compound & space group & case & functional & remark & result & experiment \\
\hline
Br4Cl2Cs2S & I4/mmm & - & DFT-HSE06 & - & unit cell dimension a 7.556 angstrom; unit-cell parameter c 10.97 angstrom; calculated density 3.651 g/cm^3; mean NN distance 2.719 angstrom & - \\
CoSi2TaTi & I-4m2 & - & MS0 & - & DOS within ~0.2 eV of EF 0.599 states/eV per atom; degree of spin polarisation around EF 22.51 %; largest on-site spin moment 1.433 μ_B & - \\
Ge4MgSr & P6/mmm & - & rSCAN & doubtful & DOS within ~0.2 eV of EF 0.347 states/eV per atom & - \\
Sc3FeO6 & R-3 & - & HSE03 & not the ground state & computed band-gap energy 3.23 eV & - \\
Ir6CdAl5 & Cmmm & - & DFT-PBEsol & - & DOS within ~0.4 eV of EF 0.166 states/eV per atom & - \\
Hf2NiSbTi4 & Pm & +1.6% biaxial strain in the (100) plane & DFT-HSE06 & - & volume per atom 18.0 Å^3/atom & - \\
β-F2Kr & - & at 8 GPa & HSE06+D3 & - & computed minimum direct band gap 5.081 eV; reciprocal of the direction-averaged inverse hole effective mass 1.430 m_0 & - \\
Ag3PS4 & Pmn2_1 & +2.25% shear strain between [001] and [010] & rSCAN & - & computed band-gap energy 1.46 eV & unstrained Ag3PS4 (Pmn21): optical gap = 2.43 eV (at room temperature, by diffuse reflectance) \\
TaN & P-62m & - & HSE12s & - & computed band-gap energy 0.00 eV & band gap = 0 eV (ε, hexagonal, a metal, no gap) \\
Au3Ta & P-6m2 & - & DFT-r2SCAN & - & bulk modulus B 160 GPa & - \\
α-SSn & Pnma & -1.6% biaxial strain in the (001) plane & DFT-r2SCAN & - & unit cell dimension a 11.20 angstrom; lattice constant b 3.895 angstrom; unit-cell parameter c 4.654 angstrom; calculated density 4.930 g/cm^3; mean NN distance 2.626 angstrom; shortest Sn–neighbor distance in the first coordination shell 2.626 angstrom & SSn (Pnma): a = 11.188, b = 3.977, c = 4.318 Å (295 K, powder XRD, on the paper's own axes); unstrained SSn (orthorhombic, Pnma): density = 5.2 g/cm³ \\
C24H22N2O4 & P-1 & at 1.5 GPa & GLLB-SC & - & computed band-gap energy 2.23 eV & - \\
Heusler TiRu2Al & Fm-3m & - & DFT-PBEsol & - & bulk modulus B 229 GPa & - \\
Co9Hf2Ta & R-3m & +2.25% biaxial strain in the (0001) plane & PET-OMAD-S (machine-learned potential) & - & volume per atom 12.5 Å^3/atom & - \\
Se2TeTi & Pm & - & rev-vdW-DF2 & - & volume per atom 23.0 Å^3/atom & - \\
SSb3Y4 & Pmm2 & +1.5% biaxial strain in the (100) plane & DFT-PBEsol & - & DOS within ~0.2 eV of EF 0.374 states/eV per atom; energy difference ΔE with respect to the unstrained lattice 4.645 meV/atom; mean biaxial stress (tension positive) 1.834 GPa & - \\
CHf3N2Nb & Imm2 & - & DFT-r2SCAN & - & volume per atom 13.1 Å^3/atom & - \\
MgPd2Zn & Pm-3m & - & DFT-PBEsol & - & volume per atom 14.5 Å^3/atom & - \\
Ag13In3 & Amm2 & +2% uniaxial strain along [100] & DFT-HSE06 & - & computed band-gap energy 0.00 eV & - \\
F3In2 & C2/m & +1.5% biaxial strain in the (001) plane & HSE06+BSE & - & binding energy Eb of the lowest-energy direct exciton 0.557 eV; E_opt (first bright exciton) 2.398 eV & - \\
CrPd2 & Fmmm & - & SevenNet-0 (machine-learned potential) & - & volume per atom 14.1 Å^3/atom & - \\
Ba3Al2In4 & C2/m & at 3 GPa & DFT-HSE06 & - & volume per atom 30.0 Å^3/atom & - \\
CoO4V & Cmmm & +2% biaxial strain in the (100) plane & MS2 & - & computed band-gap energy 0.00 eV & - \\
ZnAuAg3 & Cm & Cm order with 100% unlike pairs & DFT-r2SCAN & - & volume per atom 16.7 Å^3/atom & - \\
Fe2P2Ta & P-3m1 & - & optPBE-vdW & - & volume per atom 13.5 Å^3/atom & - \\
FGeSr & R-3m & - & DFT-PBEsol & - & reciprocal of the direction-averaged inverse hole effective mass 0.970 m_0; G_VRH 36.28 GPa; VRH Young's modulus 90.45 GPa; Poisson's ratio νH in the Hill approximation 0.247; longitudinal wave speed cL in a polycrystal 4.723 km s⁻¹ & - \\
MoNbSe8Ta2 & Pmm2 & - & rev-vdW-DF2 & - & heat of formation -0.79 eV/atom & - \\
NiPdSiSr & R3m & - & SevenNet-l3i5 (machine-learned potential) & - & c44 19.40 GPa; Poisson's ratio νH in the Hill approximation 0.329; longitudinal wave speed cL in a polycrystal 4.360 km s⁻¹; transverse acoustic velocity vT in polycrystalline form 2.201 km s⁻¹; Debye temperature from elastic constants 270.2 K & - \\
MoSiO2 & P3m1 & at 1 GPa & MS-PBEl & - & computed band-gap energy 0.00 eV & - \\
AlInPSb & P-4m2 & - & DFT-r2SCAN & - & transverse acoustic velocity vT in polycrystalline form 2.714 km s⁻¹; Debye temperature from elastic constants 298.7 K & - \\
C12H6S6 & C2/c & - & vdW-DF3-opt1 & doubtful & reciprocal of the direction-averaged inverse hole effective mass 3.010 m_0 & - \\
Nb7Ni & Im-3m & - & DFT-HSE06 & - & Poisson's ratio νH in the Hill approximation 0.371; longitudinal wave speed cL in a polycrystal 5.424 km s⁻¹; transverse acoustic velocity vT in polycrystalline form 2.456 km s⁻¹; Debye temperature from elastic constants 321.5 K & - \\